First-principles data

Crystal; Space group; System; Theory; Result; observed
GaAlBN3; P3m1, No. 156; at 6 GPa; PBE; hole mass (harmonic mean over directions) 0.683 m_e; -
ZnO (zinc oxide); P63mc, No. 186; -; PBEsol; formation energy -1.49 eV/atom; ZnO (zincite, P63mc): formation enthalpy -348.3 kJ/mol (298 K)
TlMnVF7; Cmcm, No. 63; -; PBE+U; volume 14.5 Å³/atom; -
Sc6CoTe2; P-62m; -; PBEsol; volume 20.8 Å³/atom; -
WVSe2Te2; P-6m2, No. 187; -; r2SCAN; net magnetic moment 0.17 μB/atom; -
NaBiPb2O6; P4mm, No. 99; -; r2SCAN; mean electron effective mass 0.29 m_e; -
FeSe (iron(II) selenide); Cmme, No. 67; at 2 GPa; rev-vdW-DF2; volume 17.4 Å³/atom; FeSe (P4/nmm) at ambient pressure: volume 19.68 Å³/atom (293 K, diffraction)
HfSi4C5; P3m1; -; optB88-vdW; mean electron effective mass 0.65 m_e; -
SrCaPI; Pmm2, No. 25; -; PBEsol; lowest optical phonon at the zone centre (negative if imaginary) 32.58 cm⁻¹; -
TiHfCN; R3m, No. 160; ε_[0001] = -1.5%, uniaxial; PBEsol; "lattice constant a 3.137 Å; lattice constant c 15.02 Å; density 9.823 g/cm³; mean distance to the nearest neighbour 2.181 Å; shortest distance from Hf to its first shell of neighbours 2.233 Å; longest distance from Hf to its first shell of neighbours 2.239 Å"; -
tetragonal diplatinum silicide; -; -; PBE; "density of states within about 0.2 eV of the Fermi level 0.254 states/eV per atom; mean Fermi velocity 10.46 10⁵ m/s; Drude plasma energy (mean over directions) 7.047 eV; Drude plasma energy (in the basal plane) 5.907 eV; Drude plasma energy (along c) 8.899 eV; resistivity times mean free path, ρλ (mean over directions) 11.24 10⁻¹⁶ Ω m²"; -
rocksalt mercury(II) oxide; Fm-3m, No. 225; -; HSE06; calculated band gap 0.00 eV; HgO (Pnma): band gap 2.19 eV (photoconductivity)